- CdSnSeTe (Ima2): DFT (r2SCAN) hole mass (harmonic mean over directions) 0.258 m_e
- Zr3Bi (P63/mmc): hybrid DFT (HSE06) calculated band gap 0.0 eV [observed: Zr3Bi (A15, Pm-3n): band gap = 0 eV (a metal, no gap)]
- RuNbO4 (Cmmm): SevenNet-l3i5 (machine-learned potential) lowest optical phonon at the zone centre (negative if imaginary) 48.11 cm⁻¹
- VPt2Se6 (C2/m): DFT (LDA) volume 20 Å³ per atom
- 4H-SiC, (11-20) in-plane biaxial strain of +1%: DFT-PBEsol strain normal to the (11-20) plane -0.319 %
- Mg2LaTaO6 (C2/m): hybrid DFT (HSE06) calculated smallest direct gap 4.633 eV
- ThRh2Si2 (I4/mmm): PET-OMat-S (machine-learned potential) lowest optical phonon at the zone centre (negative if imaginary) 108.8 cm⁻¹
- BiTeBr (P63mc): rVV10 volume 36 Å³ per atom
- Co2NiCu (R3m), (10-10) in-plane biaxial strain of +2.4%: DFT-PBEsol lattice constant a 2.443 Å, lattice constant c 24.84 Å, density 9.139 g/cm³, mean distance to the nearest neighbour 2.436 Å, shortest distance from Ni to its first shell of neighbours 2.443 Å, longest distance from Ni to its first shell of neighbours 2.565 Å
- PdNiGe2 (P21/m): DFT (r2SCAN) density of states within about 0.2 eV of the Fermi level 0.308 states/eV per atom
- PtPb4 (P4/nbm), (100) in-plane biaxial strain of -2.25%: DFT-PBEsol volume 26 Å³ per atom [observed: unstrained PtPb4 (P4/nbm): volume = 26.55 Å³/atom (diffraction)]
- wurtzite AlN (P63mc): DFT-PBE hole mass (harmonic mean over directions) 0.666 m_e
- In3AlP2As2 (R3m), +1.5% axial strain in the [1-100] direction: PET-MAD-S 1.6 (machine-learned potential) volume 26 Å³ per atom
- AuCuI2 (P3m1): PET-OMat-S (machine-learned potential) shear modulus (Hill average) 10.78 GPa, Young's modulus (Hill average) 29.36 GPa, elastic constant C11 44.66 GPa, elastic constant C12 27.41 GPa, elastic constant C13 28.12 GPa, elastic constant C33 67.15 GPa
- NaLiSn4O6 (P-3m1), on the lattice of NaLiNi4O6: DFT-PBE (remark: doubtful) density of states within about 0.4 eV of the Fermi level 0.289 states/eV per atom
- WS2 (P-3m1): DFT (LDA) bulk modulus 66 GPa [observed: WS2 (P63/mmc): bulk modulus = 61 GPa]